Simulation summary

At the PBE+D3(BJ) level, a two-dimensional crystal of Hf$_2$TiSnS$_8$ (Cm, #8) (1-layer-thick film) shows a mean distance to the closest neighbouring atom of 2.493 Å, a vertical distance between the top and bottom atoms of 3.117 Å, a length of lattice vector a of 3.571 Å and a unit-cell parameter b of 12.43 Å.
According to GGA-PBE, a film, in (001) orientation, of Ta (around 10 angstroms thick, outermost tantalum swapped out for gold) has a DOS within ~0.2 eV of E$_F$ of 0.939 states/eV per atom.
According to GGA-PBEsol, ordered Hf$_{0.5}$Zr$_{0.5}$C(10$\bar{1}$0) surface (R$\bar{3}$m, #166) (4.7 Å thin film) has a workfunction of 3.9 eV.
At the GGA-PBE level, HfSnO$_4$ (I4$_1$/amd, #141) shows a volume of 13 Å³ per atom.
Experiment gives CuAu (tetra-auricupride, P4/mmm) a density of 15.03 g/cm³. At the GGA-PBE level, CuAu (C2/m) shows a length of lattice vector a of 4.932 Å, a unit-cell parameter b of 8.247 Å, a lattice constant c of 4.914 Å, a ρ of 14.08 g/cc, a mean distance to the closest neighbouring atom of 2.684 Å and a cell angle beta (conventional cell) of 112.7 degrees.
At the HSE06@PBE level, SrCdF$_4$ (R$\bar{3}$m, #166) shows a calculated electronic band gap of 6.3 eV.
At the PBE+D3(BJ) level, a two-dimensional crystal of ordered Hf$_{0.5}$Ti$_{0.5}$SSe (Cm, #8) (1-layer-thick film) shows a workfunction of 5.5 eV.
At the HSE06@PBE level, ordered Ga$_{0.2}$Al$_{0.8}$P$_{0.6}$As$_{0.4}$(100) surface (Imm2, #44) (5.9 Å thin film) shows an electron affinity of 4.9 eV.
According to PBEsol+D3(BJ), Ba substituting for La in LaAlTe3 (I-4m2) (1 in 5) (remark: doubtful: it includes the strain energy of another functional's geometry) has a ΔE$_{sub}$ of 0.6 eV.
In the lab, Cs2TeCl6 (Fm-3m) shows a volume of 31.65 Å³/atom (diffraction). According to r²SCAN, vacancy-ordered double perovskite Cs$_2$TeCl$_6$ has a volume of 33 Å³ per atom.
At the DFT-LDA level, $\mathrm{Va_{N}}^{0}$ (site 8 of 8) in HfSi$_2$N$_4$ (Pm, #6) (28 atoms per supercell, pure elements as reference) shows a formation energy of 5.2 eV.
According to PET-OMat-S (machine-learned potential), $\mathrm{N_{Se}}$ in Cd$_2$ZnSeTe$_2$ (P3m1, #156) (1 of 4 replaced) has a ΔE$_{sub}$ of 3.2 eV.
At the GGA-PBE level, a neutral C vacancy in Nb2WCN2 (P3m1) (24-atom cell, from the pure elements) shows a formation energy of 3.1 eV.
According to WC, GaBNAs (P3m1) has a calculated electronic band gap of 0.0 eV.
According to r²SCAN, beta1-PdZn(101) surface (17.7 Å thin film) (remark: doubtful) has a DOS within ~0.2 eV of E$_F$ of 0.262 states/eV per atom.
At the DFT-LDA level, ordered In$_{1.5}$Al$_{0.5}$O$_3$ (Cm, #8) (remark: doubtful) shows a harmonic mean of the directional hole effective masses of 3.523 mₑ.